{"compound": "B2S6Sr3", "space_group": "#15", "method": "an estimate of Ce³⁺'s light (r²SCAN+U ΔSCF and a learned potential's force constants, scaled to measurement)", "predicted energy of the 5d–4f luminescence of Ce³⁺ [eV]": 2.46}